Calculated properties

Calculations on magnesium sulfide (MgS) in P6_3mc (biaxially strained by -1% in the (0001) plane) with DFT-LDA yield a calculated smallest direct gap of 3.433 eV.
With DFT-LDA, we obtain for Al5AsSb4 in I-4 a calculated smallest direct gap of 1.506 eV.
Calculations on thortveitite-type As2Mg2O7 with HSE06@PBE yield a calculated smallest direct gap of 5.149 eV.
Calculations on Cs4SnS4 in P-43m (+3.6% biaxial strain in the (001) plane, other dimensions held) with HSE06@PBE yield a calculated smallest direct gap of 3.280 eV.
With PBE+D3(BJ), we obtain for In2SeS in R3m (+0.75% biaxial strain in the (0001) plane) a calculated smallest direct gap of 0.347 eV.
Calculations on an atomically thin sheet of BrLiO4 with PBE0@PBE yield a calculated smallest direct gap of 6.760 eV.
In experiments on MgZn2O3 (alloy, P63mc), the band gap is 3.99 eV (film, optical transmission). Calculations on magnesium zinc oxide (MgZn2O3) in Cm (biaxially strained by -1% in the (001) plane) with DFT-LDA yield a calculated smallest direct gap of 1.486 eV.
Calculations on GeO8Si2Sn in P2/m (biaxially strained by -0.75% in the (001) plane) with DFT (PBEsol) yield a calculated smallest direct gap of 2.534 eV.
With DFT (PBE), we obtain for SrAl2HfO6 in R32 (at 4.5 GPa) a calculated smallest direct gap of 3.772 eV.
With HSE06@PBE, we obtain for La4S5O in Cm a calculated smallest direct gap of 3.763 eV.
With PBE0@PBE, we obtain for magnesium cadmium fluoride (Mg3CdF8) in Cmmm (+4.5% strain applied along the [100] axis) a calculated smallest direct gap of 8.041 eV.
With LAK, we obtain for strontium calcium zirconium oxide (SrCaZr2O6) in Imm2 a calculated smallest direct gap of 4.526 eV.
With DFT (PBE), we obtain for AlB3N3P in P-6m2 a calculated smallest direct gap of 0.320 eV.
With HSE06 hybrid DFT, we obtain for Ge5Si3 in P3m1 (P = 2 GPa) a calculated smallest direct gap of 1.005 eV.
Calculations on indium gallium sulfide (InGa3S4) in P3m1 with HSE06@PBE yield a calculated smallest direct gap of 2.214 eV.
Calculations on indium gallium aluminum arsenide (InGa2Al2As5) in I-4m2 (biaxially strained by +2% in the (001) plane) with PBE+D3(BJ) yield a calculated smallest direct gap of 0.480 eV.
In experiments on unstrained ScN (rock-salt, Fm-3m), the smallest direct gap is 2.1 eV. With rSCAN, we obtain for scandium nitride (ScN) in Fm-3m (+2% axial strain along [111] at fixed cross-section) a calculated smallest direct gap of 1.158 eV.
With LAK, we obtain for a sheet of ZrSnS2Se2 (-1% uniaxial strain along a shortest lattice vector) (remark: doubtful: the gap is so narrow that the bands may be crossed or inverted) a calculated smallest direct gap of 1.010 eV.
With LAK, we obtain for AgH2KO2 in Pm a calculated smallest direct gap of 1.601 eV.
Calculations on GeSc2SeTe3 in Imm2 (+1.5% strain applied along the [001] axis) with TPSS yield a calculated smallest direct gap of 0.341 eV.
Experimentally, unstrained BaF2 (Fm-3m) has a smallest direct gap of 11.0 eV (far-UV reflectance). Calculations on cubic BaF2 in Fm-3m (+1.6% uniaxial strain along [111], other dimensions held) with PBEsol0 yield a calculated smallest direct gap of 9.278 eV.
With DFT-LDA, we obtain for gallium aluminum arsenide (GaAl4As5) in R3m a calculated smallest direct gap of 1.154 eV.
Calculations on an atomically thin sheet of BiGeS4Sb (biaxial strain ε_∥ = +2%) with HSE06@PBE yield a calculated smallest direct gap of 1.377 eV.
With HSE06+D3(BJ)-ATM, we obtain for bismuth niobium carbide (BiNbC2) in P6_3mc (P = 2 GPa) a calculated smallest direct gap of 1.272 eV.
With DFT (PBE), we obtain for W4S3Se5 in P3m1 (P3m1 order with 10% unlike pairs) a calculated smallest direct gap of 1.054 eV.
With HSE06@PBE, we obtain for Cs2Tl2I3Cl3 in R3m a calculated smallest direct gap of 1.672 eV.
Experiment gives Ba2BiNbO6 (double perovskite, R-3) a smallest direct gap of 3.24 eV (film, UV-vis transmission and reflection). With HSE06@PBE, we obtain for barium bismuth niobium oxide (Ba2BiNbO6) in Pmm2 a calculated smallest direct gap of 3.364 eV.
Experimentally, unstrained O2Si (P42/mnm) has an optical gap of 8.75 eV (single crystal, 290 K, optical absorption threshold). With DFT (PBEsol), we obtain for O2Si in C222_1 (biaxially strained by +2% in the (001) plane, cell otherwise fixed) a calculated smallest direct gap of 5.716 eV.
Calculations on BaPbSn2O6 in P4/mmm (-0.8% uniaxial strain along [110]) with vdW-DF-cx yield a calculated smallest direct gap of 1.835 eV.
With r2SCAN+rVV10+SOC, we obtain for indium gold chloride (In2AuCl3) in P-3m1 (P = 1.5 GPa) a calculated smallest direct gap of 1.397 eV.
Calculations on the Cs-Bi compound Cs3Bi in Fm-3m with HSE06 hybrid DFT yield a calculated smallest direct gap of 1.432 eV.
Experimentally, Cl6Cs2Sn (Fm-3m) has a band gap of 3.9 eV (vacancy-ordered double perovskite). Calculations on vacancy-ordered double perovskite Cl6Cs2Sn with HSE06@PBE yield a calculated smallest direct gap of 3.966 eV.